| formula | symmetry | case | lab value | method | result |
|---|---|---|---|---|---|
| GeWN₃ | P6₃/mmc | spin polarisation off | - | DFT-r2SCAN | energy of formation -0.3 eV/atom |
| Zr₇Mn₂Ru₂AlO₂ | Imm2 | double counting: fixed, bands: pbesol, kelvin: 600 | - | PBEsol+DMFT at 600 K with a fixed double counting, paramagnetic | paramagnet's gap by DMFT 0.0 eV; mass enhancement by DMFT 1.95; electronic heat capacity coefficient γ by DMFT, per formula unit 43.1 mJ/(mol K²); lasting local moment by DMFT 1.73 μB; instantaneous local moment by DMFT 2.69 μB |
| InTaF₈ | R3̄m | - | - | r2SCAN+rVV10 | net moment 0.0 μB/atom |
| phosphorus monoxide | P1̄ | - | - | r2SCAN+rVV10 | volume 15 Å³/atom |
| ordered Sn₀.₅Ge₀.₅Se₀.₅S₀.₅ | P2₁/m | - | - | r2SCAN+rVV10 | volume 24 Å³/atom |
| MgBe₁₂C₅N₂ | R3̄m | (011̄8) face | - | DFT-r2SCAN | ionization energy 3.3 eV |
| Ge₂Bi₅ | P1̄ | - | - | r2SCAN+rVV10 | volume 32 Å³/atom |
| TiMoFeRu₃GaGe | P4/nmm | - | - | DFT-r2SCAN | shear modulus 112 GPa; Young's modulus 290 GPa |
| Na2BeO2 | Ibam | - | Na2BeO2 (P21): volume 11.89 Å³/atom (diffraction) | the RPA on the volume (on PBEsol's orbitals) | volume by the RPA 10.19 Å³ per atom |
| CsBiMn₄Te₃ | Amm2 | - | - | r2SCAN+rVV10 | volume 35 Å³/atom |
| CuPtSe₂ | C2/m | - | - | r2SCAN+rVV10 | net moment 0.0 μB/atom |
| HgReCl₆ | P3̄1c | - | - | r2SCAN+rVV10 | volume 26 Å³/atom |
| CsZr₂F₉ | I4/mcm | - | - | a learned potential, harmonic, on a structure that the potential relaxed and DFT didn't | lowest optical phonon at Γ (negative if imaginary) by a learned potential -70 cm⁻¹; highest phonon at Γ without the LO shift by a learned potential 652 cm⁻¹; lowest phonon among the waves that double the cell (negative if imaginary) by a learned potential -70 cm⁻¹; most imaginary phonon (negative, or 0 if there is none) by a learned potential -70 cm⁻¹; top of the phonon spectrum by a learned potential 680 cm⁻¹ |
| Cu2SiO4 | P4/nmm | - | - | r2SCAN+U | largest atomic moment 0.68 μB; magnetisation 0.00 T; lead of parallel spins over the best other order -32.4 meV per magnetic atom |
| Ca₂TaTe₄ | P1̄ | - | - | DFT-r2SCAN | density 5.85 g/cm³; energy above competing phases 47 meV/atom; cohesive energy 4.26 eV/atom; states at Fermi level 0.18 per eV per atom |
| Na₂LiNb₂O₆ | C2/m | - | - | DFT-r2SCAN | energy of formation -2.5 eV/atom |